Simulation summary

PET-OMAD-S (machine-learned potential) run on KBiTi2O6 (space group Amm2, no. 38), at 8 GPa finished: volume per atom = 11.5 Å³/atom
HSE03 run on CoIrCl6, atomically thin sheet, strained +2.25% along both in-plane axes finished: ionisation energy = 7.36 eV
DFT-LDA run on Cs2LiIrC6N6 (space group Fm-3m, no. 225) finished: electron effective mass m* = 0.54 mₑ
GGA-PBEsol run on ordered CdS0.5Se0.5 (space group P3m1, no. 156), P3m1 ordering, 33% unlike pairs finished: volume per atom = 26.3 Å³/atom
SevenNet-0 (machine-learned potential) run on FeBiCl (space group Pmn21, no. 31) (remark: doubtful: it relaxed to a cell whose proportions differ from the given one's by over 8%) finished: ΔHf = -0.06 eV atom⁻¹
PBE+U run on CsCoCrF6 (space group C2/m, no. 12) finished: highest spin moment of any atom = 2.930 Bohr magnetons
GGA-PBE run on La2RuScO6 (space group P4/mmm, no. 123), at 3 GPa finished: average DOS within approximately ±0.2 eV of the Fermi level = 0.316 states/eV per atom, spin polarization near EF = -27.25 %
DFT-LDA run on Bi3AlO6 (space group R3) finished: volume per atom = 13.9 Å³/atom
GGA-PBE run on ordered BaZr0.5Hf0.5O3 (space group P4/mmm, no. 123) finished: ΔHf = -3.34 eV atom⁻¹
revPBE run on FeNiB2 (space group Imma, no. 74), (001) biaxial strain, ε = +4.5% finished: average DOS within approximately ±0.2 eV of the Fermi level = 0.478 states/eV per atom, spin polarization near EF = -54.58 %, highest spin moment of any atom = 0.907 Bohr magnetons
DFT-LDA run on SbVSe4 (space group P-6m2, no. 187), (11-20) biaxial strain, ε = +1% finished: net spin moment = 0.15 μB/atom
HSE06@PBE run on Li2W2O7 (space group P-1), +2% biaxial strain in the (001) plane, other dimensions held finished: computed E_gap = 5.35 eV; vs observed: unstrained Li2W2O7 (P-1): band gap 4.03 eV (powder, UV-Vis diffuse reflectance)
GW (G0W0 from PBE) run on Ba3S2Se (space group P-6m2, no. 187) finished: computed E_gap = 3.30 eV
SCAN run on BaBiS2Br (space group I4mm, no. 107) (remark: doubtful: it includes the strain energy of another functional's geometry) finished: ΔHf = -1.21 eV atom⁻¹
GGA-PBEsol run on Co3Ni3PdZn (space group P4mm, no. 99), (110) biaxial strain, ε = -1.5% finished: volume per atom = 11.1 Å³/atom
DFT-LDA run on Cd5HgS2Se4 (space group P3m1), +2.4% biaxial strain in the (0001) plane, other dimensions held (remark: doubtful: the gap is so narrow that the bands may be crossed or inverted) finished: computed direct gap Eg,dir = 0.140 eV